Computed values

* ordered Cs1.5Na1.5P in R-3m: PBEsol+D3 CBM effective mass 0.15 m₀
* MgVI4 in R-3m, +1.2% uniaxial strain along [11-20]: r2SCAN+D3(BJ) cell parameter along the c axis 40.84 Å, ρ 4.804 g/cm³, mean distance to the closest neighbouring atom 2.877 Å, min. Mg–1NN distance 2.902 Å, longest center-to-vertex distance in the Mg coordination polyhedron 2.921 Å, average transverse strain -0.280 %
* Ca2ZrFeO6 in Fm-3m, on the lattice of Ba2ZrFeO6: r2SCAN meta-GGA (remark: without LO-TO splitting) highest-frequency Γ mode without LO–TO splitting 727 1/cm
* Rh2CdGa3 in Fmmm: DFT (PBEsol) V/N 18 Å³/atom
* Ge3Si2C in I-4m2, +1% biaxial strain in the (001) plane, other dimensions held: r2SCAN meta-GGA N(E) within ~0.2 eV of E_F 0.024 states/eV per atom, E_strained − E_unstrained 2.474 meV per atom, avg. in-plane stress (+ = tension) 2.248 GPa
* Ti2HgI4 in C2/m: rVV10 (remark: doubtful: it includes the strain energy of another functional's geometry) ΔE_f -0.8 eV/atom
* ScCu4Ga in F-43m: r2SCAN meta-GGA ΔE_f -0.3 eV/atom
* Cu3Au-type Pt3In, +2.25% uniaxial strain along [111]: rev-vdW-DF2 N(E) within ~0.2 eV of E_F 0.787 states/eV per atom, Fermi-surface average of v_F 3.834 10⁵ m/s, E_strained − E_unstrained 5.604 meV per atom, uniaxial stress (+ tensile, − compressive) 4.909 GPa
* MgCdHgZnSe4 in Pm: HSE06 hybrid DFT computed VBM–CBM gap 1.6 eV
* Ni2PdInSn2 in Imma: PET-OMat-S (machine-learned potential) K_0 108 GPa
* lutetium orthovanadate in P2/c: DFT (PBEsol) ρ 7.433 g/cm³, mean distance to the closest neighbouring atom 1.845 Å, a-axis length 4.856 Å, length of lattice vector b 5.272 Å, cell parameter along the c axis 5.099 Å, angle β between the conventional lattice vectors a and c 97.08 degrees; vs expt.: LuVO4 (zircon type, I41/amd): density 6.23 g/cm³
* Mo3AsP2 in P-6m2: r2SCAN meta-GGA ρλ product along [001] 9.521 10⁻¹⁶ Ω m²
* Hf2CrN3 in Immm: HSE06 hybrid DFT V/N 11 Å³/atom
* Ru7Rh in Fm-3m: HSE12s+SOC computed VBM–CBM gap 0.0 eV
* mercurous fluoride in I4/mmm, at 4 GPa: DFT-LDA (remark: doubtful: it relaxed to a cell whose proportions differ from the given one's by over 8%) V/N 15 Å³/atom; vs expt.: HgF (I4/mmm) at ambient pressure: volume 18.25 Å³/atom (diffraction)
* Ta4Mo in R-3m: HSE03 V/N 17 Å³/atom